Simulation summary

formula & symmetry & case & functional & remark & result & experiment \\
\hline
Pd1 Sn4 & Ccce & (001) facet, film thickness 9.8 Å & DFT (PBE) & doubtful & near-Fermi-level density of states (DOS, window half-width ≈ 0.2 eV) 0.597 states/eV per atom & - \\
Si2CGe & R3m & (11-20) surface, 8.8 Å film & DFT (PBEsol) & - & near-Fermi-level density of states (DOS, window half-width ≈ 0.2 eV) 0.275 states/eV per atom & - \\
Ti1 W6 & C2/m & - & DFT-LDA & - & near-Fermi-level density of states (DOS, window half-width ≈ 0.2 eV) 0.486 states/eV per atom & - \\
La2Sn & P63/mmc & (10-10) surface, 19.7 Å film & DFT (PBE) & - & near-Fermi-level density of states (DOS, window half-width ≈ 0.2 eV) 1.215 states/eV per atom & - \\
ordered Ta$_{0.5}$Nb$_{0.5}$As$_{0.5}$P$_{0.5}$ & Imm2 & (010) facet, film thickness 8.5 Å & DFT (PBEsol) & - & near-Fermi-level density of states (DOS, window half-width ≈ 0.2 eV) 0.713 states/eV per atom & - \\
C2 Ti1 W1 & R$\bar{3}$m & - & DFT-LDA & - & near-Fermi-level density of states (DOS, window half-width ≈ 0.2 eV) 0.303 states/eV per atom; ⟨v$_F$⟩ 6.178 10⁵ m/s & - \\
Cd1 Ni1 Pt2 & C2/m & - & r2SCAN meta-GGA & - & near-Fermi-level density of states (DOS, window half-width ≈ 0.2 eV) 0.951 states/eV per atom; ⟨v$_F$⟩ 3.425 10⁵ m/s & - \\
Fe1 Ni1 & C2/m & (100) facet, film thickness 4.1 Å & DFT-LDA & - & near-Fermi-level density of states (DOS, window half-width ≈ 0.2 eV) 1.181 states/eV per atom; degree of spin polarisation around E$_F$ -71.98 %; maximum site-projected spin moment 2.961 μ_B & - \\
Ba2 Cu1 O3 & Immm & - & r2SCAN meta-GGA & - & near-Fermi-level density of states (DOS, window half-width ≈ 0.2 eV) 0.113 states/eV per atom & - \\
rocksalt CdSe & - & (110) facet, film thickness 9.9 Å & r2SCAN meta-GGA & - & near-Fermi-level density of states (DOS, window half-width ≈ 0.2 eV) 0.132 states/eV per atom & - \\
Al2 Ga1 Ti3 & - & (001) slab, t$_{film}$ ≈ 14 Å, surface ∥ parent {101}_tet & DFT (PBE) & - & near-Fermi-level density of states (DOS, window half-width ≈ 0.2 eV) 1.095 states/eV per atom & - \\
Si4 Ti1 V1 & Amm2 & (010) facet, film thickness 6.9 Å & DFT (PBEsol) & - & near-Fermi-level density of states (DOS, window half-width ≈ 0.2 eV) 0.525 states/eV per atom & - \\
Ag1 Cu1 Zn2 & P4/mmm & - & WC & - & near-Fermi-level density of states (DOS, window half-width ≈ 0.2 eV) 0.232 states/eV per atom; ⟨v$_F$⟩ 12.19 10⁵ m/s & - \\
Ni2 Si2 Y1 & I4/mmm & - & r2SCAN meta-GGA & - & near-Fermi-level density of states (DOS, window half-width ≈ 0.2 eV) 0.583 states/eV per atom & - \\
ordered W$_{0.5}$Mo$_{0.5}$N & Pmm2 & (100) facet, film thickness 7.1 Å & DFT (PBEsol) & - & near-Fermi-level density of states (DOS, window half-width ≈ 0.2 eV) 0.633 states/eV per atom & - \\
L12 PtNi3 & Pm-3m & (111) surface, 8.3 Å film & DFT (PBEsol) & - & near-Fermi-level density of states (DOS, window half-width ≈ 0.2 eV) 1.661 states/eV per atom; degree of spin polarisation around E$_F$ -68.51 %; maximum site-projected spin moment 0.736 μ_B & - \\
Fe2Ni & P-3m1 & (10-11) surface, 9.9 Å film & DFT (PBEsol) & - & near-Fermi-level density of states (DOS, window half-width ≈ 0.2 eV) 1.198 states/eV per atom; degree of spin polarisation around E$_F$ -62.65 %; maximum site-projected spin moment 2.789 μ_B & - \\
Pt1 Si1 & - & (010) slab, thickness ~7 Å, Pd replacing the outermost Pt atoms & DFT-LDA & - & near-Fermi-level density of states (DOS, window half-width ≈ 0.2 eV) 0.384 states/eV per atom & - \\
Nb1 S4 W1 & Pm & free-standing 2D crystal, 1-layer-thick film & PBE+D3(BJ) & - & near-Fermi-level density of states (DOS, window half-width ≈ 0.2 eV) 0.486 states/eV per atom & - \\
LiFeP & P4/nmm & (100) surface, 3.7 Å film & DFT (PBE) & doubtful & near-Fermi-level density of states (DOS, window half-width ≈ 0.2 eV) 0.994 states/eV per atom & - \\
α-AgF$_2$ & - & free-standing 2D crystal, thickness of 2 layers & DFT-LDA & - & near-Fermi-level density of states (DOS, window half-width ≈ 0.2 eV) 0.549 states/eV per atom & - \\
Heusler VMn$_2$Al & Fm$\bar{3}$m & - & r2SCAN+rVV10 & doubtful & near-Fermi-level density of states (DOS, window half-width ≈ 0.2 eV) 0.527 states/eV per atom; ⟨v$_F$⟩ 3.423 10⁵ m/s; degree of spin polarisation around E$_F$ 11.18 %; maximum site-projected spin moment 2.911 μ_B & ordered moment = 1.5 μB (for Mn, give or take 0.3, by neutron diffraction) \\
Ga2 La1 & Imma & (001) facet, film thickness 4.2 Å & DFT (PBEsol) & - & near-Fermi-level density of states (DOS, window half-width ≈ 0.2 eV) 1.061 states/eV per atom & - \\
CrB-type NbB & Cmcm & (001) surface, 7.9 Å film & DFT (PBE) & doubtful & near-Fermi-level density of states (DOS, window half-width ≈ 0.2 eV) 0.293 states/eV per atom & - \\
Li & - & (110) slab, thickness ~7 Å, Ag replacing the outermost Li atoms & DFT (PBEsol) & - & near-Fermi-level density of states (DOS, window half-width ≈ 0.2 eV) 0.336 states/eV per atom & - \\
Mg3 Ru2 & P4$_1$32 & (001) facet, film thickness 7.0 Å & DFT (PBEsol) & - & near-Fermi-level density of states (DOS, window half-width ≈ 0.2 eV) 0.530 states/eV per atom & - \\
N2 Sn1 Zn1 & P$\bar{6}$m2 & (11$\bar{2}$0) facet, film thickness 3.6 Å & DFT (PBEsol) & - & near-Fermi-level density of states (DOS, window half-width ≈ 0.2 eV) 0.223 states/eV per atom & - \\
As2 Ba1 Co1 Mn1 & I$\bar{4}$m2 & (100) facet, film thickness 4.0 Å & DFT (PBE) & - & near-Fermi-level density of states (DOS, window half-width ≈ 0.2 eV) 0.726 states/eV per atom; degree of spin polarisation around E$_F$ -36.71 %; maximum site-projected spin moment 3.406 μ_B & - \\
orthorhombic NiGe & Pnma & (010) surface, 6.8 Å film & DFT (PBE) & - & near-Fermi-level density of states (DOS, window half-width ≈ 0.2 eV) 0.452 states/eV per atom & - \\
Al1 In2 P2 Sb1 & I4mm & (100) facet, film thickness 5.6 Å & r2SCAN meta-GGA & doubtful & near-Fermi-level density of states (DOS, window half-width ≈ 0.2 eV) 0.426 states/eV per atom & - \\
In2 Ni3 Sb2 & C2/m & (001) facet, film thickness 5.0 Å & DFT-LDA & - & near-Fermi-level density of states (DOS, window half-width ≈ 0.2 eV) 0.620 states/eV per atom & - \\
Hf2 Nb3 & Fmmm & (010) facet, film thickness 9.8 Å & DFT (PBE) & - & near-Fermi-level density of states (DOS, window half-width ≈ 0.2 eV) 1.482 states/eV per atom & - \\